First-principles data

Crystal & Symmetry & System & Method & Remark & Atomic volume [Å^3/atom] & observed \\
\hline
Ga5Al3Se8 & P3m1 & - & PET-OMat-S+D3(BJ) (machine-learned potential) & - & 24.5 & - \\
Ti$_{4}$V$_{3}$N$_{7}$ & C2/m & +1% uniaxial strain along [100] & PET-OMAD-S (machine-learned potential) & - & 9.0 & - \\
hafnium zirconate & Pmmn & at 8 GPa & MACE-MPA-0 (machine-learned potential) & - & 11.1 & - \\
SrZr3O6 & R32 & - & PBEsol & - & 13.0 & - \\
Cu$_{2}$SbFe$_{3}$O$_{8}$ & R$\bar{3}$m & - & PBE+U & - & 11.7 & - \\
anatase (titanium(IV) oxide) & - & - & r2SCAN+rVV10 & - & 11.4 & volume = 11.35 Å³/atom (298 K, diffraction) \\
PtNiGe$_{2}$ & P2$_{1}$/m & -1.5% biaxial strain in the (001) plane & optB88-vdW & - & 15.5 & - \\
Sn$_{2}$HfS$_{6}$ & P$\bar{3}$m1 & -2% biaxial strain in the (0001) plane & r2SCAN+D3(BJ) & - & 22.1 & - \\
Pt$_{2}$NCl & P4$_{2}$ & +1.5% biaxial strain in the (001) plane & PBE & doubtful & 21.4 & - \\
Pt2ZnAg & P4/mmm & -1% biaxial strain in the (001) plane & PBEsol & - & 14.8 & - \\
Sn$_{3}$GeO$_{8}$ & Pmmm & - & MACE-MPA-0 (machine-learned potential) & - & 11.9 & - \\
InAlN$_{2}$ & Cm & - & PET-OMat-S (machine-learned potential) & - & 13.1 & - \\
BAl$_{3}$As$_{4}$ & Amm2 & +3% biaxial strain in the (100) plane & PET-OMat-S+D3(BJ) (machine-learned potential) & - & 21.3 & - \\
SrHfSb$_{2}$S$_{2}$ & P4mm & - & PBE & - & 24.7 & - \\
Pb$_{2}$SSe & P2/m & -1% biaxial strain in the (010) plane & PET-MAD-S 1.6 (machine-learned potential) & - & 27.8 & - \\
sodium hexafluoroarsenate(V) & R$\bar{3}$ & - & PBEsol & - & 14.5 & - \\
GeSi$_{7}$ & R3m & - & MACE-MPA-0 (machine-learned potential) & - & 20.8 & - \\
CuBiF4 & Cmmm & at 12 GPa & SevenNet-0 (machine-learned potential) & - & 13.9 & - \\
vanadium(IV) oxide & Fm$\bar{3}$m & - & LDA & - & 8.4 & VO2 (P21/c): volume = 9.84 Å³/atom (diffraction) \\
MgHg3Ge2Se8 & C2 & - & PET-OMAD-S+D3(BJ) (machine-learned potential) & - & 24.4 & - \\
Ti$_{3}$IrSi$_{4}$ & Pm & -1% uniaxial strain along [001] & LDA & - & 13.8 & - \\
ZrWO5 & I4mm & - & PBEsol & - & 19.5 & - \\
LaRh$_{3}$Ga$_{2}$ & P6/mmm & +2% biaxial strain in the (0001) plane & MACE-MPA-0 (machine-learned potential) & - & 18.3 & - \\
V$_{3}$W$_{4}$N$_{7}$ & P3m1 & -1.6% uniaxial strain along [0001] & PBEsol & - & 9.3 & - \\